* chalcopyrite MgGeP2: DSH theoretical minimum vertical band gap 2.175 eV; vs experimental value: MgGeP2 (sphalerite, F-43m): band gap 2.0 eV
* trigonal Pt1 Se6 Sn1 Ti1 [P312, no. 149], under 3 GPa pressure: HSE06 hybrid DFT theoretical minimum vertical band gap 0.565 eV
* rock salt YN, -1.5% strain applied along the [001] axis: GW (G0W0@HSE06) theoretical minimum vertical band gap 1.558 eV; vs experimental value: unstrained YN (Fm-3m): smallest direct gap 1.45 eV (powder, optical absorption edge)
* rhombohedral Ag4 P2 Sr1 [R-3m, no. 166]: HISS (remark: doubtful) theoretical minimum vertical band gap 0.212 eV
* CoAlO3 [R-3]: DFT (PBEsol) (remark: doubtful: two programs disagree under PBEsol) theoretical minimum vertical band gap 1.191 eV
* In3BN4 [P-43m], at 6 GPa: HSE06 hybrid DFT theoretical minimum vertical band gap 1.538 eV
* 2H-AgAlO2, +1.5% strain applied along the [1-100] axis: mBJ theoretical minimum vertical band gap 3.660 eV
* LiCd2GaTe4 [I-42m], at 1.5 GPa: N12 theoretical minimum vertical band gap 1.333 eV
* rhombohedral Cd1 O4 Zn3 [R3m, no. 160], biaxial ε_∥ = -0.8%, (11-20) plane: HSE06 hybrid DFT theoretical minimum vertical band gap 1.674 eV, energy difference ΔE with respect to the unstrained lattice 1.064 meV per atom, mean biaxial stress (tension positive) -1.636 GPa; vs experimental value: Cd1 O4 Zn3 (alloy, P63mc): band gap 2.46 eV (film, near-band-edge luminescence)
* tetragonal Cl4 Cs1 Ge1 Rb1 [I4mm, no. 107], +1% strain applied along the [110] axis: DFT-LDA theoretical minimum vertical band gap 1.119 eV
* trigonal Ba1 Ga4 O8 Sr1 [P-31m, no. 162], lattice fixed to that of BaSrAl4O8: HSE06 hybrid DFT theoretical minimum vertical band gap 4.918 eV
* orthorhombic Se4 Sr5 Te1 [Immm, no. 71], +2.4% strain applied along the [001] axis: optB88-vdW theoretical minimum vertical band gap 2.346 eV